PET-OMat-S (machine-learned potential) run on rutile ZnF₂, +1.5% uniaxial strain along [001] finished: energy relative to the unstrained cell = 1.008 meV/atom, uniaxial stress, positive in tension = 1.713 GPa
r²SCAN run on SrLaCuO₄ (I4mm, no. 107) finished: volume = 13.1 Å³ per atom
GGA-PBEsol run on beta-Si₃N₄ (P6₃/m, no. 176), started as P63 finished: theoretical band gap = 4.14 eV; vs measured: Si3N4 (amorphous): band gap 5.0 eV (approximate value)
PET-MAD-S 1.6 (machine-learned potential) run on Hf3NbN4 (C2/m), C2/m order with 46% unlike pairs finished: energy relative to the C2/m order with 42% unlike pairs = 0.798 meV/atom
r²SCAN run on TiSiC₂ (P3m1, no. 156), on the lattice of ZrSiC2 finished: mean distance to the nearest neighbour = 2.028 Å, mean distance from the Ti site to its 4 nearest neighbours = 2.099 Å
r²SCAN run on MgBi (P-6m2), +2% biaxial strain in the (0001) plane, other dimensions held (remark: doubtful: it relaxed to a cell whose proportions differ from the given one's by over 8%) finished: density of states within about 0.2 eV of the Fermi level = 0.646 states/eV per atom, mean Fermi velocity = 7.967 10⁵ m/s, energy relative to the unstrained cell = 5.206 meV/atom, mean in-plane stress, positive in tension = 1.403 GPa
GGA-PBEsol run on TaNbN₂ (P-6, no. 174), -1.5% biaxial strain in the (0001) plane finished: lattice constant a = 5.106 Å, lattice constant c = 5.831 Å, density = 11.42 g/cm³, mean distance to the nearest neighbour = 2.056 Å, shortest distance from N to its first shell of neighbours = 2.013 Å, longest distance from N to its first shell of neighbours = 2.146 Å
GGA-PBE run on CuSbS₂ (R3m, no. 160) finished: formation energy = -0.02 eV per atom; vs measured: CuSbS2 (Pnma): formation enthalpy -0.308 eV/atom (298 K, EMF)
GGA-PBE run on NiSnAs2 (R3m), -2% uniaxial strain along [11-20] finished: volume = 23.4 Å³ per atom
SevenNet-l3i5 (machine-learned potential) run on TiNiSi₂ (P4/mmm, no. 123) (remark: without LO-TO splitting) finished: highest zone-center phonon = 343 cm⁻¹
r²SCAN run on NbCrN (P4/nmm, no. 129) finished: density of states within about 0.2 eV of the Fermi level = 0.360 states/eV per atom
GGA-PBEsol run on 3C-SiC (F-43m) finished: volume = 10.3 Å³ per atom; vs measured: volume 10.35 Å³/atom (diffraction)